Q: What does HSE06 give for Pu2SOCl2 (space group P-4m2)?
A: The cell volume per atom is 22 A^3/atom.

Task: estimate the PBEsol result for CsTlTaCl6 (space group P3m1) (+1.5% biaxial strain in the (0001) plane).
Answer: cell volume per atom 29 A^3/atom

Q: What does MACE-MPA-0 (machine-learned potential) give for Mn6RuPd (space group Pm-3) (remark: not the ground state)?
A: The cell volume per atom is 13 A^3/atom.

Task: estimate the PBEsol+D3(BJ) result for rock-salt ZnO (space group Fm-3m).
Answer: cell volume per atom 10 A^3/atom
Measurements on ZnO (P63mc) find a volume of 11.80 Å³/atom (diffraction).